Simulation summary

We ran r²SCAN on MnSiN2 (Pna21) (+3.6% biaxial strain in the (001) plane) and found that its calculated band gap is 2.3 eV. Experiment gives unstrained MnSiN2 (Pna21) a band gap of 3.5 eV (powder, diffuse reflectance). We ran GW (G0W0@PBE) on NaMgHBr2 (Pmmm) (at 2 GPa) and found that its calculated band gap is 5.8 eV. We ran HSE06 on half-Heusler HfNiSi and found that its calculated band gap is 0.9 eV. When a 2D sheet of GaTe (+1.6% in-plane biaxial strain) is calculated with HSE06, the calculated band gap is 1.9 eV. We ran GGA-PBE on CoNi$_{4}$Si$_{10}$ (I4/mmm, No. 139) and found that its calculated band gap is 0.0 eV. When Ga2InBP4 (Pm) is calculated with HSE06@PBE, the calculated band gap is 1.1 eV. We ran r²SCAN on K$_{2}$TaNbO$_{6}$ (Amm2, No. 38) and found that its calculated band gap is 2.5 eV. When KTa0.5Nb0.5O3 (alloy) is measured, the band gap is 3.6 eV. When Nb$_{2}$AlCN$_{2}$ (I4mm, No. 107) is calculated with MS2, the calculated band gap is 0.0 eV. When MgZnO$_{2}$ (R$\bar{3}$m, No. 166) (+3% [0001] uniaxial strain) is calculated with PBE0@PBE, the calculated band gap is 4.6 eV. When MgZnO2 (alloy, P63mc) is measured, the band gap is 4.5 eV (film). We ran GGA-PBEsol on GeSb$_{2}$SeTe$_{3}$ (R3m, No. 160) (+2.4% [0001] uniaxial strain) and found that its calculated band gap is 0.0 eV. When WMoSe4 (P-3m1) (+1.5% biaxial strain in the (0001) plane) is calculated with PBE0@PBE, the calculated band gap is 1.8 eV. Measurements on Mo0.5W0.5Se2 (monolayer, P63/mmc) find an optical gap of 1.57 eV (monolayer, 300 K, photoluminescence). We ran HSE06@PBE on SiO$_{2}$ (P6$_{3}$22, No. 182) ((10$\bar{1}$0) in-plane biaxial strain of +1.2%) and found that its calculated band gap is 7.2 eV. When unstrained SiO2 (quartz, P3121) is measured, the band gap is 9.0 eV (approximate). We ran GW (G0W0@PBEsol) on rock-salt LiCl (Fm-3m) (+1.5% biaxial strain in the (110) plane) and found that its calculated band gap is 8.8 eV. As measured, unstrained LiCl (NaCl structure, Fm-3m) has a band gap of 9.4 eV. We ran r²SCAN on Ba2SrTi3O9 (Cmmm) (+2% biaxial strain in the (001) plane, other dimensions held) and found that its calculated band gap is 2.1 eV. When In6AlPAs6 (Cm) is calculated with GGA-PBEsol, the calculated band gap is 0.0 eV. We ran HSE06@PBE on K$_{2}$SiF$_{6}$ (Fm$\bar{3}$m, No. 225) ((111) in-plane biaxial strain of +1%) and found that its calculated band gap is 10.4 eV. As measured, unstrained K2SiF6 (Fm-3m) has an optical gap of 9.6 eV (powder, 7.3 K, exciton peak in synchrotron VUV luminescence excitation spectrum). We ran PBE+D3(BJ) on Ag$_{2}$ZnPbS$_{4}$ (I$\bar{4}$2m, No. 121) ((100) in-plane biaxial strain of +2.4%) and found that its calculated band gap is 0.0 eV. When LaCu$_{2}$ (P6/mmm, No. 191) is calculated with LDA, the calculated band gap is 0.0 eV. We ran r²SCAN+SOC on InB$_{3}$N$_{4}$ (Imm2, No. 44) (3 GPa) and found that its calculated band gap is 0.3 eV. We ran B3LYP on Al$_{2}$NP (P3m1, No. 156) ((0001) in-plane biaxial strain of -1%) and found that its calculated band gap is 0.9 eV. We ran r²SCAN on Hf$_{2}$SnSiO$_{8}$ (I$\bar{4}$m2, No. 119) and found that its calculated band gap is 4.2 eV. When B20 RuSi is calculated with GW (G0W0@PBEsol) (remark: doubtful: the step to a band edge, which was taken from another method's bands, may not hold here), the calculated band gap is 0.3 eV. In the lab, it shows a band gap of 0.26 eV (electrical transport). When InAl$_{5}$As$_{6}$ (Pmm2, No. 25) (keeping the GaAl$_{5}$As$_{6}$ lattice) is calculated with GGA-PBEsol, the calculated band gap is 1.1 eV. We ran GGA-PBE on BaSrTi2O6 (Pmm2) and found that its calculated band gap is 1.9 eV. When Ba0.5Sr0.5TiO3 (alloy, Pm-3m) is measured, the optical gap is 3.96 eV (film). When InBi (P4/nmm, No. 129) ((001) in-plane biaxial strain of +1.5%) is calculated with LDA, the calculated band gap is 0.0 eV. When HgF2 (Fm-3m) (at 10 GPa) is calculated with PBE0@PBE, the calculated band gap is 3.7 eV. When InGa$_{2}$AlP$_{4}$ (Cm, No. 8) is calculated with HSE06@PBE, the calculated band gap is 2.0 eV. When TiSn$_{2}$SiO$_{8}$ (P3m1, No. 156) (1 GPa) is calculated with HSEsol, the calculated band gap is 4.9 eV. When hexagonal GeO$_{2}$ is calculated with GW (G0W0@PBE), the calculated band gap is 6.0 eV. In the lab, it shows a band gap of 6.6 eV (hexagonal, quartz type). We ran HSE06@PBE on HfSi$_{3}$O$_{8}$ (C2, No. 5) and found that its calculated band gap is 6.8 eV. We ran GGA-PBE on Ba3P6N8O6 (P-3) (+3% shear strain between [1-100] and [11-20]) and found that its calculated band gap is 4.6 eV. We ran LDA (VWN) on cubic perovskite CsCdBr$_{3}$ (keeping the CsGeBr$_{3}$ lattice) and found that its calculated band gap is 0.5 eV. Measurements on unstrained CsCdBr3 (P63/mmc) find an optical gap of 4.1 eV (experimental value quoted from earlier work).